Task: estimate the r2SCAN with HSE06 band edges result for a Pm(Ba) center in BaAsF₇ (P1̄) (at the allowed chemical potentials that minimize its formation energy).
Answer: formation energy with the Fermi level at midgap 0.99 eV

Q: What does r²SCAN give for AuKP₂ (C2/c)?
A: The modulus of the gold nuclear quadrupole coupling e²Qq/h is 964 MHz and the highest-frequency Au NQR line is 482 MHz.

Q: What does r²SCAN give for Pd₃EuB (Pm3̄m) (remark: elastically unstable)?
A: The elastic constant C44 is -7.1 GPa.

Q: What does r²SCAN give for PdLaCa₂ (Cmcm)?
A: The ΔE_hull is 30 meV atom⁻¹, the cohesive energy of the solid is 3.45 eV atom⁻¹, the total density of states (TDOS) at E_F is 0.80 per eV per atom and the γ_band is 7.56 mJ/(mol K²).

Q: What does r²SCAN give for AgPdIrLa₂ (P4/nmm)?
A: The main component V_zz of the EFG tensor at Ir is 9.49 ×10²¹ V/m², the η_Q(Ir) is 0.00, the modulus of the iridium nuclear quadrupole coupling e²Qq/h is 187 MHz and the highest-frequency Ir NQR line is 93.6 MHz.

Task: estimate the r²SCAN result for CuAu6Zn8 (R-3).
Answer: modulus of the gold nuclear quadrupole coupling e²Qq/h 73.9 MHz and highest-frequency Au NQR line 38.2 MHz

Task: estimate the r²SCAN result for the 197Au Mössbauer effect in AuVNb (Fmm2).
Answer: Au Mössbauer ΔE_Q -1.75 mm/s, main component V_zz of the EFG tensor at Au -14.8 ×10²¹ V/m² and η_Q(Au) 0.85

Task: estimate the HSE result for Te vacancy in MgSn5Te6 (C2/m) (site 8j at 0.24 0.16 0.24) (remark: further charges may be stable).
Answer: (2+/0) level relative to the valence band maximum 0.19 eV and (2+/0) level's depth below the conduction band minimum 0.19 eV

Q: What does r²SCAN give for PdIrHf₂ (C2/m)?
A: The main component V_zz of the EFG tensor at Ir is 27.2 ×10²¹ V/m², the η_Q(Ir) is 0.39, the modulus of the iridium nuclear quadrupole coupling e²Qq/h is 537 MHz and the highest-frequency Ir NQR line is 275 MHz.

Q: What does DD-RSH-CAM give for vanadium substituting for Tm in TmRbO₂ (R3̄m) (remark: 4f levels left out)?
A: The (+/0) level relative to the valence band maximum is 3.05 eV, the donor ionization energy (+/0) is 3.75 eV and the (0/-) level's depth below the conduction band minimum is 1.89 eV.

Q: What does r2SCAN with spin–orbit coupling give for CuLaBaS₃ (Pnma) (remark: The undoped crystal's own electrons and holes change the coefficient by 10 μV/K or more up to 10¹⁸ per cm³ at 900 K, and the second set's often at heavier doping and lower temperature too. Those values hang on the gap, and on giving electrons and holes the same relaxation time. r2SCAN usually makes a gap too narrow)?
A: The Seebeck coefficient along a at zero doping and T = 600 K is -865 uV/K, the undoped thermopower at 600 K with ∇T along b is -721 uV/K and the intrinsic Seebeck coefficient along the c axis at 600 K is -614 uV/K.

Q: What does r2SCAN+U give for VSmO₃ (P2₁/c)?
A: The cell volume per atom is 11.6 Å^3/atom.
In experiments on VSmO3 (Pm-3m), the volume is 11.77 Å³/atom (diffraction).

Task: estimate the r2SCAN+rVV10 result for the 197Au Mössbauer effect in AuCeBr₆ (C2/m).
Answer: Au Mössbauer ΔE_Q 0.22 mm/s, main component V_zz of the EFG tensor at Au 2.06 ×10²¹ V/m² and η_Q(Au) 0.44

Task: estimate the r²SCAN result for MoAg₃I₂Br₆ (C2/m).
Answer: magnon stiffness 765 meV Å² and micromagnetic exchange constant 1.1 pJ/m

Task: estimate the r2SCAN with spin–orbit coupling result for Ni₁₄La₃Ca (R3m).
Answer: magnetic anisotropy energy density 0.026 MJ/m³ and anisotropy energy E_ani 0.0042 meV per magnetic atom

Q: What does r²SCAN give for Pd4PtCu5 (P4/mmm)?
A: The main component V_zz of the EFG tensor at Pt is -2.34 ×10²¹ V/m² and the η_Q(Pt) is 0.00.

Q: What does r2SCAN with spin–orbit coupling give for IrFe₈Zr₃ (R3m)?
A: The magnetic anisotropy energy density is 4.02 MJ/m³, the anisotropy energy E_ani is 0.54 meV per magnetic atom, the μ₀H_K is 8.3 T, the magnetic hardness parameter κ is 1.85 and the theoretical maximum energy product is 293 kJ/m³.

Task: estimate the HSE result for the Va(O)–N(O) complex in rhombohedral AlLaO₃.
Answer: metastable (4+/3+) level relative to the valence band maximum 0.87 eV and metastable (4+/3+) level's depth below the conduction band minimum 4.59 eV

Task: estimate the HSE06 with spin–orbit coupling result for ZnK₄P₂ (R3̄m).
Answer: intrinsic conductivity normalised by the relaxation time τ at 900 K 0.00047 ×10¹⁸ per Ω m s

Q: What does r2SCAN+U shifted to the HSE06 gap give for CeO₂H₂Cl (P2₁/m)?
A: The refractive index at 589 nm nearly normal to the bc plane is 1.75, the refractive index along the b axis at 589 nm is 1.78 and the RI at 589 nm (6° from the c axis) is 1.79.

Q: What does r2SCAN with spin–orbit coupling give for Zr2Co2Al (Cmmm)?
A: The magnetic anisotropy energy density is 0.057 MJ/m³ and the anisotropy energy E_ani is 0.015 meV per magnetic atom.

Q: What does r2SCAN+rVV10 give for PdIrSr₆ (C2/m)?
A: The main component V_zz of the EFG tensor at Ir is 1.59 ×10²¹ V/m², the η_Q(Ir) is 0.72, the modulus of the iridium nuclear quadrupole coupling e²Qq/h is 31.5 MHz and the highest-frequency Ir NQR line is 17.0 MHz.

Task: estimate the r2SCAN+rVV10 with HSE06 band edges result for PbS (100) [Fm3̄m]/BN (0001) [P6₃/mmc].
Answer: ΔE_c (PbS relative to BN) -2.83 eV

Q: What does r2SCAN with spin–orbit coupling give for GaFe₂CrN (C2/m)?
A: The magnetic anisotropy energy density is 0.59 MJ/m³ and the anisotropy energy E_ani is 0.072 meV per magnetic atom.

Q: What does r²SCAN give for W2Co (I4/mcm) (remark: The state that began with all its spins parallel has lost its moments, and lies 2.5 meV per spin above this order in r2SCAN, which is far less than parallel spins do in the model. So its spins don't follow the model, and none of these values can be relied on)?
A: The antiferromagnetic ordering temperature is 116 K, the magnetic ordering temperature in the mean-field approximation is 178 K, the Curie-Weiss temperature θ_CW is -54 K and the velocity of the slowest spin waves is 32 km s⁻¹.

Task: estimate the r²SCAN result for Cs₂Al₂O₉As₂ (P1̄) (for T = 300 K).
Answer: median heat-carrier MFP 3.6 nm

Q: What does r²SCAN give for La9YIn2 (P4/mmm)?
A: The main component V_zz of the EFG tensor at Y is -1.54 ×10²¹ V/m², the main component V_zz of the EFG tensor at In is 0.96 ×10²¹ V/m², the modulus of the indium nuclear quadrupole coupling e²Qq/h is 18.0 MHz and the highest-frequency In NQR line is 2.99 MHz.

Task: estimate the r2SCAN with HSE06 band edges result for vanadium substituting for Al in Al₆NaRb₂F₂₁ (C2) (Wyckoff 4c, x = 0.19, y = 0.22, z = 0.31, in the chemical potential limit that most favors the defect) (remark: By its imaginary polar vibration the perfect crystal would distort at 0 K, and these numbers are for the undistorted form).
Answer: E_form at the VBM (q = +2) -5.07 eV, E_form at the VBM (q = +1) -3.62 eV, E_form at the VBM (q = 0) 0.22 eV and E_form at the VBM (q = -1) 7.13 eV

Task: estimate the r²SCAN result for MgSc₃N (Pm).
Answer: mean Bader atomic volume of magnesium 23.9 Å^3 and mean Bader atomic volume of nitrogen 15.2 Å^3

Task: estimate the r²SCAN result for the 197Au Mössbauer spectrum of Pd2Ag8Au (C2/m).
Answer: Au Mössbauer ΔE_Q -0.10 mm/s, main component V_zz of the EFG tensor at Au -0.91 ×10²¹ V/m² and η_Q(Au) 0.46

Task: estimate the HSE06 with spin–orbit coupling result for rocksaline MoMgN₂.
Answer: intrinsic σ/τ along the a axis at 600 K 8.1e-05 ×10¹⁸ per Ω m s and intrinsic c-axis conductivity normalised by the relaxation time τ at 600 K 1.5e-05 ×10¹⁸ per Ω m s

Task: estimate the r²SCAN result for the 193Ir Mössbauer effect in PtIrGe₄ (I4₁/amd).
Answer: Ir Mössbauer ΔE_Q -0.13 mm/s, main component V_zz of the EFG tensor at Ir -0.81 ×10²¹ V/m² and η_Q(Ir) 0.00